## SnSTe (P3m1), under an applied pressure of 4 GPa
PBE+D3(BJ) results
volume change: -7.809 %

## Mg2AgGe (F-43m)
AM05 results
electronic DOS in a window of about ±0.2 eV centered on the Fermi energy: 0.478 states/eV per atom
average band velocity magnitude at EF: 8.384 10⁵ m/s

## lanthanum silver oxysulfide (P3m1), +4.5% [1-100]/[0001] shear strain
PBE+D3(BJ) results
elastic strain energy: 0.879 meV per atom
shear stress σs: 0.282 GPa

## TiSiC2 (P63mc), +1.5% uniaxial strain along [0001]
PBE results
lattice parameter a: 3.182 Å
c-axis lattice parameter: 10.88 Å
mass per unit volume: 3.480 g/cm³
mean nearest-neighbour distance: 1.949 Å
shortest bond length from Ti to its first coordination sphere: 2.010 Å
longest Ti–neighbour distance in the first coordination sphere: 2.110 Å

## cubic SnTiO3
r²SCAN+rVV10 results
theoretical Eg: 1.26 eV
measured: SnTiO3 (R-3): band gap 1.82 eV (powder, diffuse reflectance)

## HfZr2TiO8 (Cm), -1.2% uniaxial strain along [100]
PBEsol results
V/N: 13.3 Å^3/atom

## In2AlP2As (P3m1)
BLYP results
K0: 52 GPa

## Gd9W4Sb (P63/mmc)
PBE+U results
net magnetic moment μ: 5.02 Bohr magnetons per atom

## CsRbPtCl6 (F-43m)
r2SCAN results
harmonic average of the effective mass of holes over crystal directions: 3.141 m₀

## Ti3V2Ge3 (P63/mcm)
PBE+D2 results
electronic DOS in a window of about ±0.4 eV centered on the Fermi energy: 0.747 states/eV per atom

## ScInGe (F-43m), in the unit cell of ScAuGe
PBE results
theoretical Eg: 0.00 eV

## Sr2TiSnO6 (Fm-3m), -2% biaxial strain parallel to (001)
PBEsol results
theoretical direct band gap: 3.216 eV

## W3Mo4 (R3m), +0.75% uniaxial strain parallel to [0001]
PET-OMAD-S (machine-learned potential) results
elastic strain energy: 0.718 meV per atom
uniaxial tensile stress (negative in compression): 1.904 GPa

## rutile-type silica, +1.5% uniaxial strain parallel to [110]
non-SCC DFTB (tight binding) results
V/N: 7.6 Å^3/atom
measured: unstrained SiO2 (P42/mnm): volume 7.75 Å³/atom (diffraction)

## Al5GaAs6 (P31m)
PBEsol results
remark: doubtful: it includes the strain energy of another functional's geometry
formation energy per atom: -0.40 eV/atom

## PbCuTe2 (P4/mmm)
PBE results
electronic DOS in a window of about ±0.2 eV centered on the Fermi energy: 0.685 states/eV per atom